r²SCAN run on orthorhombic GeMgNi [Cmcm, no. 63] finished: volume = 14.5 Å³ per atom; vs expt.: GeMgNi (Pnma): volume 15.25 Å³/atom (293 K, diffraction)
r2SCAN+rVV10 run on rhombohedral Br6Cu2Os [R-3, no. 148] finished: volume = 24.5 Å³ per atom
GGA-PBE run on tetragonal Bi2BrO4Y [P4/mmm, no. 123] finished: volume = 17.9 Å³ per atom; vs expt.: volume 17.10 Å³/atom (diffraction)
r²SCAN run on tetragonal EuKO6Ti2 [P4/mmm, no. 123] finished: volume = 11.7 Å³ per atom
GGA-PBE run on orthorhombic F8FeLiMn2 [Immm, no. 71] finished: volume = 12.2 Å³ per atom
r²SCAN run on Ag2CoF6 [Pc] finished: volume = 14.3 Å³ per atom
GGA-PBE run on orthorhombic Gd4O4Se3 [Amm2, no. 38] finished: volume = 18.9 Å³ per atom
r²SCAN run on tetragonal EuLaSi4 [I-4m2, no. 119] finished: volume = 21.4 Å³ per atom
r2SCAN+rVV10 run on monoclinic ClHg [C2/c, no. 15] finished: volume = 26.8 Å³ per atom; vs expt.: ClHg (I4/mmm): volume 27.35 Å³/atom (diffraction)
GGA-PBE run on orthorhombic CeIn2Pt [Cmcm, no. 63] finished: volume = 23.3 Å³ per atom
r²SCAN run on hexagonal CReTc2 [P-6m2, no. 187] finished: volume = 12.1 Å³ per atom
r2SCAN+rVV10 run on monoclinic ClFe2SbSe4 [C2/c, no. 15] finished: volume = 24.8 Å³ per atom
r²SCAN run on orthorhombic B4ReU [Cmmm, no. 65], spin polarisation off finished: volume = 10.2 Å³ per atom
r²SCAN run on CrSn2TaO6 [R3] finished: volume = 16.5 Å³ per atom
r²SCAN run on tetragonal Mn2Na4Sr5Te9 [I4/mmm, no. 139] finished: volume = 33.5 Å³ per atom
r²SCAN run on TaRh2Zn [Fm-3m] finished: volume = 14.6 Å³ per atom